First-principles data

According to PET-OMat-S (machine-learned potential), Pt2Pd3Cu (space group P4/mmm) (+1.6% uniaxial strain along [100]) has a volume of 15 Å³/atom.

At the r²SCAN level, Cs$_{2}$AlH$_{5}$ (space group P4/mmm, #123) shows a density of 3.106 g/cm³, a mean distance to the nearest neighbour of 2.079 Å, a lattice constant a of 6.412 Å, a lattice constant c of 3.873 Å and a mean distance from the Cs site to its 10 nearest neighbours of 3.065 Å.

According to TM, Heusler NbCo2Al (space group Fm-3m) has a net magnetic moment of 0.5 μB/atom. Experiment gives it a saturation moment per atom of 0.3375 μB.

At the EV93 level, Au$_{5}$Cu$_{3}$ (space group I4mm, #107) (under an applied pressure of 4 GPa) shows a density of states within about 0.2 eV of the Fermi level of 0.266 states/eV per atom.

At the r2SCAN+D3(BJ) level, C$_{5}$H$_{8}$Cl$_{8}$Ta$_{2}$O$_{5}$ (space group P2$_{1}$/c, #14) shows a bulk modulus of 10 GPa.

According to BEEF-vdW, Ba$_{2}$SBr$_{2}$ (space group R$\bar{3}$m, #166) has a bulk modulus of 15 GPa.

At the PET-OMat-S (machine-learned potential) level, Pd$_{3}$Co$_{4}$Ru (space group Cm, #8) shows a volume of 13 Å³/atom.

According to HISS, MnAuNiAl (space group Pmmm, #47) (remark: not the ground state; doubtful: it relaxed to a cell whose proportions differ from the given one's by over 8%) has a net magnetic moment of 1.3 μB/atom.

At the SevenNet-0 (machine-learned potential) level, Ga$_{3}$Al$_{3}$N$_{5}$As (space group Pmm2, #25) (remark: doubtful: it relaxed to a cell whose proportions differ from the given one's by over 8%) shows a lowest optical phonon at the zone centre (negative if imaginary) of 72.65 cm⁻¹.

At the MS-PBEl level, SbB$_{4}$N$_{5}$ (space group I$\bar{4}$, #82) shows a calculated smallest direct gap of 0.706 eV.

According to LDA, Ag$_{4}$Pb (space group R$\bar{3}$m, #166) has a formation energy of 0.2 eV/atom.

According to LDA, wurtzstannite copper zinc silicon selenide has a formation energy of -0.3 eV/atom.

According to HSE, MgScPt4Si2 (space group Amm2) (remark: doubtful: it includes the strain energy of another functional's geometry) has a formation energy of -1.1 eV/atom.

At the r2SCAN+D3(BJ) level, Sr$_{2}$TeCl$_{2}$ (space group P$\bar{3}$m1, #164) shows an elastic constant C33 of 52.86 GPa, an elastic constant C44 of 26.83 GPa, a Poisson's ratio (Hill average) of 0.292, a longitudinal speed of sound in a polycrystal of 3.985 km/s, a transverse speed of sound in a polycrystal of 2.162 km/s and an elastic Debye temperature of 227.0 K.

At the HSE level, Nb$_{6}$CuAsP (space group P$\bar{6}$, #174) (+2.4% isotropic strain within the (0001) plane) shows a calculated band gap of 0.0 eV.

According to MACE-MPA-0+D3(BJ) (machine-learned potential), C$_{18}$H$_{10}$Cl$_{2}$O$_{2}$S$_{2}$ (space group P$\bar{1}$, #2) (under an applied pressure of 2 GPa) has a volume of 11 Å³/atom. Measurements on C18H10Cl2O2S2 (P-1) at ambient pressure find a volume of 11.20 Å³/atom (130 K, diffraction).

According to HSE, Mn2Rh3Bi (space group P-3m1) has a density of states within about 0.2 eV of the Fermi level of 0.201 states/eV per atom, a spin polarisation near the Fermi level of 65.59 % and a largest spin moment on one atom of 4.189 μB.

According to rMS-RPBEl, WP (space group I41md) has a density of states within about 0.2 eV of the Fermi level of 0.524 states/eV per atom and a mean Fermi velocity of 4.905 10⁵ m/s.

At the r2SCAN+D3(BJ) level, niobium(IV) sulfide (space group R$\bar{3}$m, #166) shows a density of states within about 0.2 eV of the Fermi level of 0.616 states/eV per atom and a mean Fermi velocity of 4.372 10⁵ m/s.

According to r2SCAN+rVV10, CuFeBr2I2 (space group P1) has a calculated band gap of 0.8 eV.

According to evGW@r2SCAN, Si2SO3 (space group C2) (C2 order with 38% unlike pairs) has a calculated band gap of 8.0 eV.

At the GFN1-xTB (tight binding) level, ordered Ga$_{0.6}$Al$_{0.4}$P$_{0.8}$Sb$_{0.2}$ (space group R3m, #160) shows a volume of 23 Å³/atom.

At the PET-OMAD-S (machine-learned potential) level, Mo$_{10}$B$_{4}$AsP (space group I422, #97) (under uniaxial strain of +1% in the [100] direction) shows a volume of 12 Å³/atom.

At the rev-vdW-DF2 level, FeGa (space group Pm$\bar{3}$m, #221) shows a volume of 12 Å³/atom. When FeGa (R-3m) is measured, the volume is 13.33 Å³/atom (diffraction).